{"formula": "monoclinic ordered NiGe0.75Si0.25", "sg": "P21/m", "xc": "r2SCAN+rVV10", "E_form [eV/atom]": -0.33}
{"formula": "tetragonal ruthenium dioxide", "sg": "I41/amd", "xc": "r2SCAN", "E_form [eV/atom]": -0.97, "expt.": "RuO2 (P42/mnm): formation enthalpy -305.1 kJ/mol, or -1.054 eV/atom (298 K, Kubaschewski thermochemical tables)"}
{"formula": "monoclinic Ca8Ni15SiO39H", "sg": "Pm", "xc": "r2SCAN+U", "E_form [eV/atom]": -1.46}
{"formula": "LiZnGaS3", "sg": "Cm", "xc": "r2SCAN+rVV10", "E_form [eV/atom]": -1.09}
{"formula": "NdAlO3", "sg": "Imma", "xc": "r2SCAN", "E_form [eV/atom]": -3.58, "expt.": "NdAlO3 (perovskite, R-3c): formation enthalpy -1794.1 kJ/mol (298 K)"}
{"formula": "Na2Nb3O6", "sg": "P63/mcm", "xc": "SCAN", "E_form [eV/atom]": -2.58}
{"formula": "tetragonal PdMg2Te2", "sg": "I-42d", "xc": "r2SCAN+rVV10", "E_form [eV/atom]": -0.83}
{"formula": "orthorhombic Hg2SiO4", "sg": "Fddd", "xc": "HSE06", "E_form [eV/atom]": -1.41}